At the GW (G0W0 from LDA) level, tetragonal PbTiO3 ((100) biaxial strain, ε = +2.4%) shows a computed E_g^dir of 4.167 eV.
According to HSE06@PBE, MoO3 in No. 33 (shear strain of +0.75% between the [001] and [010] directions) has a computed E_g^dir of 3.237 eV. Experiment gives MoO3 (orthorhombic alpha-MoO3, Pnma) a smallest direct gap of 3.2 eV (nanostructure, diffuse reflectance spectroscopy).
According to HSE06@PBE, BaSnZr2O6 in P4/mmm (on the lattice of SrSnZr2O6) has a computed E_g^dir of 4.293 eV.
According to RPBE+D4, AlN (shear strain of +3.6% between the [0001] and [1-100] directions) has a computed E_g^dir of 4.303 eV. In experiments on unstrained AlN (P63mc), the band gap is 6.19 eV (7 K).
According to HSE06, ordered AlP0.25Sb0.5As0.25 in No. 6 has a computed E_g^dir of 1.299 eV.
At the PBE+SOC level, WO3 in P4/nmm (-1.5% biaxial strain in the (100) plane, other dimensions held) shows a computed E_g^dir of 0.603 eV. Measurements on unstrained WO3 (P21/c) find a smallest direct gap of 3.5 eV (direct optical gap, photoelectrochemical).
According to HSE06@PBE, fluorite SiO2 has a computed E_g^dir of 3.596 eV. In the lab, SiO2 (P42/mnm) shows an optical gap of 8.75 eV (single crystal, 290 K, optical absorption threshold).
At the PBEsol level, InBAl2As4 in Pm shows a computed E_g^dir of 0.517 eV.
At the PBE+D3(BJ) level, Cd2ZnCl6 in No. 12 ((010) biaxial strain, ε = +1.6%) shows a computed E_g^dir of 3.701 eV.
At the HSE06@PBE level, Pb2CdI6 in No. 156 shows a computed E_g^dir of 2.797 eV.
According to PBEsol, Al4SbAs3 in P-43m has a computed E_g^dir of 0.629 eV.
According to PBE, YInN2 in No. 11 ((010) biaxial strain, ε = +1.5%) has a computed E_g^dir of 0.526 eV.